According to DFT (r2SCAN), Ti₂CuAl₃ in Cmmm, no. 65 has a V/N of 15.0 A^3/atom.
At the DFT (r2SCAN) level, ScIn₂AlN₄ in I-4, no. 82 shows a V/N of 13.9 A^3/atom.
According to HSE12, In₃AlSbAs₃ in Amm2, no. 38 has a V/N of 28.3 A^3/atom.
At the PET-MAD-S 1.6 (machine-learned potential) level, In2AlNSb2 in P3m1 shows a V/N of 25.8 A^3/atom.
At the DFT (LDA) level, Li4SSe in P4/mmm shows a V/N of 15.7 A^3/atom.
At the vdW-DF3-opt1 level, Y4Au3Cd in P4/mmm shows a V/N of 23.1 A^3/atom.
According to DFT (r2SCAN), NaTlSe₂ in P-6m2, no. 187 has a V/N of 29.2 A^3/atom.
At the DFT (r2SCAN) level, LiCuGa2Se4 in I-42m (-0.5% uniaxial strain along [100]) shows a V/N of 22.3 A^3/atom.
At the DFT-PBEsol level, Li₂Al₂Se₃Te in C2, no. 5 shows a V/N of 24.4 A^3/atom.
At the DFT (r2SCAN) level, HgZn3SeS3 in Pmm2 shows a V/N of 21.8 A^3/atom.
According to r2SCAN+rVV10, CoAuCu in P3m1, no. 156 (+1% (11-20) biaxial strain) has a V/N of 13.7 A^3/atom.
As measured, unstrained MnGa2Se4 (I-4) has a volume of 24.76 Å³/atom (diffraction). According to B3LYP, MnGa2Se4 in I-4 (-3.6% biaxial strain in the (001) plane) has a V/N of 25.9 A^3/atom.
According to rev-vdW-DF2, Sb₂S₂Te in R-3m, no. 166 (-1.5% (0001) biaxial strain) has a V/N of 26.5 A^3/atom.
According to OFR2, NiCo3 in Pm-3m has a V/N of 10.4 A^3/atom.
At the DFT-PBEsol level, Cu₂ZnPbSe₄ in I-4, no. 82 (P = 2 GPa) shows a V/N of 22.7 A^3/atom.
At the DFT (LDA) level, AlSbO4 in P3121 shows a V/N of 14.2 A^3/atom.
At the SevenNet-l3i5 (machine-learned potential) level, Pb2AlTaO6 in Fm-3m (-2% biaxial strain in the (001) plane) shows a V/N of 12.2 A^3/atom.
According to DFT-PBEsol, YGaH6 in R-3m (-1% biaxial strain in the (0001) plane) has a V/N of 8.1 A^3/atom.
At the DFT (LDA) level, InSiTe₃ in P-31m, no. 162 shows a V/N of 29.4 A^3/atom.
At the PET-OMAD-S (machine-learned potential) level, V₃C₂N in C2/m, no. 12 shows a V/N of 8.6 A^3/atom.
At the hybrid DFT (HSE06) level, half-Heusler ScRhTe (+1.5% (001) biaxial strain) shows a V/N of 20.7 A^3/atom.
At the r2SCAN+D4 level, AgCuF₆ in R-3, no. 148 (-1.2% (11-20) biaxial strain) shows a V/N of 12.0 A^3/atom.
According to DFT-PBEsol, GaBr₂I in P6₃/mmc, no. 194 has a V/N of 38.7 A^3/atom.
According to MACE-MPA-0+D3(BJ) (machine-learned potential), AlIn3P2AsSb in P1 (+1% uniaxial strain along [010]) has a V/N of 26.8 A^3/atom.